DFT results

We ran r2SCAN+rVV10 on CsPbBr₃ (R3̄c) and found that its theoretical band gap is 2.17 eV.
Measurements on Sc2Se3 (Fddd) find a band gap of 2.13 eV. We ran evGW0@r2SCAN on Sc₂Se₃ (C2/c) and found that its theoretical band gap is 1.90 eV.
When Ti₂CoAl₃ (R3̄m) is calculated with TPSS, the theoretical band gap is 0.00 eV.
When RbTlS (P3m1) is calculated with DD-RSH-CAM, the theoretical band gap is 2.70 eV.
We ran HSE03 on Sn₂CuIn (P4/mmm) and found that its theoretical band gap is 0.00 eV.
In the lab, unstrained BeS (F-43m) shows a band gap of 5.5 eV. When zinc-blende BeS (F-43m) (+2% biaxial strain in the (110) plane) is calculated with QSGW, the theoretical band gap is 4.93 eV.
When LaLu₃O₆ (Pmn2₁) ((100)-plane biaxial strain: -1%) is calculated with r2SCANh, the theoretical band gap is 3.74 eV.
Measurements on unstrained Mo3P (I-42m) find a band gap of 0 eV (a metal, no gap). We ran TM on Mo3P (Pm-3n) (on the lattice of V3P) and found that its theoretical band gap is 0.00 eV.
We ran HSE on Al₃NPAs (Imm2) (uniaxial strain ∥ [010]: +0.5%) and found that its theoretical band gap is 1.22 eV.
When ScCo₂BSi (Fmm2) is calculated with HISS, the theoretical band gap is 0.00 eV.
When CaLa₂SnC (P4/mmm) is calculated with HSE12s, the theoretical band gap is 0.00 eV.
When Au₃Cd (Pm3̄m) is calculated with GGA-PBEsol, the theoretical band gap is 0.00 eV.
When Ge₃SeTe₂ (Immm) is calculated with HSE, the theoretical band gap is 0.41 eV.
We ran HSE12 on Sc2GaAlN4 (P4/mmm) and found that its theoretical band gap is 1.97 eV.
When ordered FrBa₀.₅Sr₀.₅F₃ (Fm3̄m) ((111)-plane biaxial strain: -2%) is calculated with HSE (remark: doubtful: the cell may not be fully relaxed), the theoretical band gap is 7.42 eV.
We ran r2SCAN0 on Mg2Zn2S3Se (Pm) (-0.8% uniaxial strain along [010]) and found that its theoretical band gap is 4.39 eV.
When CuScSe2 (P4/mmm) is calculated with HISS, the theoretical band gap is 0.00 eV.
When InAlGa2P2Bi2 (Amm2) is calculated with r2SCAN+D4, the theoretical band gap is 0.00 eV.
We ran evGW0@r2SCAN on β-SrHN and found that its theoretical band gap is 3.73 eV.
Experimentally, unstrained ZnS0.5Te0.5 (alloy) has a band gap of 2.36 eV. We ran sX-LDA on ordered ZnS₀.₅Te₀.₅ (P3m1) ([0001] axis strained by +3%, remaining dimensions unchanged) and found that its theoretical band gap is 0.78 eV.
When unstrained ZrS2 (1T, P-3m1) is measured, the band gap is 1.68 eV. We ran SG4 on ZrS₂ (R3̄m) ((0001)-plane biaxial strain: +1.5%) and found that its theoretical band gap is 0.77 eV.
Experimentally, CdSe (F-43m) has a band gap of 1.7 eV (sphalerite, 300 K, direct). We ran GW (G0W0@PBEsol) on cubic CdSe (F4̄3m) and found that its theoretical band gap is 1.21 eV.
Experimentally, WO3 (P21/c) has a band gap of 2.7 eV (n-type). When WO3 (P4/nmm) is calculated with rev-vdW-DF2, the theoretical band gap is 0.51 eV.
Experimentally, PbO2 (β, P42/mnm) has an optical gap of 1.7 eV. When PbO2 (C2/m) is calculated with r2SCAN-L, the theoretical band gap is 0.00 eV.